Computed values

Na6PNbS8 [P-4m2]; r2SCAN; volume: 39.9 A^3/atom
monoclinic Co<sub>3</sub>PdGe<sub>4</sub> [C2/m, monoclinic]; r²SCAN+rVV10; volume: 13.6 A^3/atom
rhombohedral Cd<sub>4</sub>Zn<sub>3</sub>S<sub>6</sub>Se [R3m, rhombohedral]; Stillinger-Weber (force field); volume: 22.9 A^3/atom
Tl4SnSe8 [R3m], -2.25% uniaxial strain along [0001]; SCAN+rVV10; volume: 28.4 A^3/atom
monoclinic V<sub>2</sub>Au [C2/m, monoclinic]; PBEsol; volume: 14.3 A^3/atom
tetragonal GeCO<sub>4</sub> [I-4, tetragonal]; r2SCAN; volume: 11.0 A^3/atom
monoclinic NiWO<sub>4</sub>; r2SCAN; volume: 10.6 A^3/atom; vs measured: volume = 10.65 Å³/atom (diffraction)
bcc Sb, at 2 GPa; SevenNet-l3i5 (machine-learned potential); volume: 26.5 A^3/atom; vs measured: Sb (R-3m) at ambient pressure: volume = 30.14 Å³/atom (diffraction)
cubic MgSc<sub>3</sub>O [Pm-3m, cubic]; r2SCAN; volume: 18.1 A^3/atom
hexagonal W<sub>3</sub>Co<sub>2</sub>Al<sub>3</sub> [P-62m, hexagonal]; HSE06; volume: 14.1 A^3/atom
trigonal MgCdS<sub>2</sub> [P3m1, trigonal], -1% (10-10) biaxial strain; PBEsol; volume: 23.5 A^3/atom
tetragonal Hf<sub>5</sub>Zn [P4/mmm, tetragonal]; r2SCAN; volume: 21.1 A^3/atom